Calculated properties

compound, space group, system, theory, result, expt.
Xe, "Im-3m, No. 229", -, HSE06+D3, calculated band gap 7.38 eV, Xe (Fm-3m): band gap 9.28 eV (experimental value quoted from Haensel et al.)
RuNi3, Pm-3m, on the lattice of RuPd3, PET-OMat-S (machine-learned potential), bulk modulus 46 GPa, -